DFT results

We ran PBE+U on CoSeO₄F (#15) and found that its maximum spin magnetic moment on a single atom is 3.130 μB.

We ran MACE-MPA-0 (machine-learned potential) on LiSbTe$_2$ (Pnnm) and found that its mean atomic volume is 29.2 Å³/atom.

We ran PBEsol on CoPtSi$_2$ (P2$_1$) (+0.75% isotropic strain within the (010) plane) and found that its longest center-to-vertex distance in the Si coordination polyhedron is 3.103 angstrom and its lattice strain Δd/d$_0$ of the (010) planes is -0.966 %.

When Fe$_4$Ni (Fmmm) (-1.5% isotropic strain within the (001) plane) is calculated with LDA, the a is 2.766 angstrom, the cell length b is 3.779 angstrom, the cell length c is 19.46 angstrom, the density is 9.209 g/cm^3, the average nearest-neighbor distance ⟨d$_{NN}$⟩ is 2.342 angstrom and the min. Ni–1NN distance is 2.342 angstrom.

When Mo3Fe3GaGe (Pm) is calculated with PBEsol (remark: doubtful: it includes the strain energy of another functional's geometry), the formation energy from the elements is 0.01 eV per atom.

When InAuTe (P6$_3$/mmc) is calculated with PBE (remark: doubtful: it relaxed to a cell whose proportions differ from the given one's by over 8%), the formation energy from the elements is -0.11 eV per atom.

We ran PBE on Al$_5$As$_3$Sb$_2$ (R3m) and found that its computed VBM–CBM gap is 0.48 eV.

When YTlO3 (R32) is calculated with SevenNet-0 (machine-learned potential), the formation energy from the elements is -2.11 eV per atom.

We ran PET-OMat-S (machine-learned potential) on CoWP (Pnma) and found that its mean atomic volume is 12.2 Å³/atom.

When zinc-blende ZnS (F$\bar{4}$3m) (ε_[111] = -1%, uniaxial) is calculated with MACE-MPA-0 (machine-learned potential), the mean atomic volume is 20.1 Å³/atom. Experiment gives unstrained ZnS (F-43m) a volume of 19.84 Å³/atom (diffraction).

We ran PBE on Li2ZrN2 (P-3m1) and found that its mean atomic volume is 10.2 Å³/atom.

We ran MACE-MPA-0 (machine-learned potential) on layered lithium cobaltate (R$\bar{3}$m) (pressure: 10 GPa) and found that its mean atomic volume is 8.0 Å³/atom. Experiment gives LiCoO2 (R-3m) at ambient pressure a volume of 8.04 Å³/atom (298 K, diffraction).

We ran PBEsol on Ge$_2$HfN$_4$ (Cc) (+1% isotropic strain within the (100) plane) and found that its mean atomic volume is 11.9 Å³/atom.

When MoN (P63/mmc) is calculated with PBE, the a is 2.861 angstrom, the cell length c is 11.40 angstrom, the density is 9.033 g/cm^3, the average nearest-neighbor distance ⟨d$_{NN}$⟩ is 2.167 angstrom and the shortest interatomic distance involving Mo is 2.151 angstrom. Experimentally, MoN (hexagonal) has a density of 9.18 g/cm³ (theoretical density).

We ran WC on HfSiO$_4$ (hafnium orthosilicate) (I$\bar{4}$m2) and found that its computed minimum direct band gap is 4.006 eV.

When 6H-silicon carbide is calculated with Vashishta (force field), the E − E(R3m) is -0.58 meV atom⁻¹.

When La$_2$PtO$_4$ (I4/mmm) is calculated with PBEsol, the formation energy from the elements is -2.29 eV per atom.

When Au3VO4 (C2/c) is calculated with PBE+U, the formation energy from the elements is -1.05 eV per atom.

We ran PET-OMAD-S (machine-learned potential) on In$_4$PN$_3$ (P$\bar{4}$3m) and found that its empirically estimated Vickers hardness is 5.835 GPa, its polycrystalline P-wave velocity is 5.043 km/s, its S-wave velocity of the polycrystalline material is 2.488 km/s and its Debye temperature Θ$_D$ from the average sound velocity is 319.1 K.

We ran MACE-MPA-0 (machine-learned potential) on Ta$_{10}$Ge$_5$Si (Fmm2) and found that its Hill shear modulus is 114.1 GPa and its Hill-averaged Young's modulus is 296.7 GPa.

When Li$_6$CdO$_4$ (P4$_2$/nmc) is calculated with LDA (VWN), the electron band mass is 0.54 m₀.

When orthorhombic AuTe₂I (Pmma) ((001) biaxial strain, ε = -2.4%) is calculated with PBEsol (remark: doubtful), the electronic DOS in a window of about ±0.2 eV centered on the Fermi energy is 0.121 states/eV per atom.

When Hf3V2N5 (R-3m) (+2% uniaxial strain along [0001]) is calculated with PBE, the mean atomic volume is 10.6 Å³/atom.

We ran LDA on AuInI$_4$ (C2/m) (pressure: 3 GPa) and found that its computed VBM–CBM gap is 0.00 eV.

We ran PBE on MnPdNi2 (Pmmm) (on the lattice of MnFeNi2) and found that its total magnetic moment per atom is 0.00 Bohr magnetons per atom.

When VRuNiSi (I$\bar{4}$m2) (pressure: 16 GPa) is calculated with CHGNet 0.3.0 (machine-learned potential), the mean atomic volume is 11.7 Å³/atom.

We ran LDA on LiNa$_2$CuSe$_2$ (P$\bar{6}$m2) and found that its computed VBM–CBM gap is 0.21 eV.

We ran PBE on AlTiBi₂O₆ (P4/mmm) (under 3 GPa) and found that its electronic DOS in a window of about ±0.2 eV centered on the Fermi energy is 0.290 states/eV per atom.

We ran GFN1-xTB (tight binding) on lonsdaleite germanium ([1$\bar{1}$00], [0001] shear strain component = +3%) and found that its strain energy per atom is 1.838 meV atom⁻¹ and its shear stress is 0.806 GPa.

We ran optB88-vdW on Y$_4$Bi$_3$Sb (Pm$\bar{3}$m) (remark: without LO-TO splitting) and found that its highest phonon wavenumber at q = 0 (without LO–TO splitting) is 153 cm⁻¹.

When TiCo$_6$Ge$_6$ (P6/mmm) (-3.6% isotropic strain within the (11$\bar{2}$0) plane) is calculated with WC, the electronic DOS in a window of about ±0.4 eV centered on the Fermi energy is 0.712 states/eV per atom.

When B2 CoFe (Pm$\bar{3}$m) is calculated with RPBE, the mean atomic volume is 11.9 Å³/atom. Experiment gives CoFe (Pm-3m) a volume of 11.66 Å³/atom (diffraction).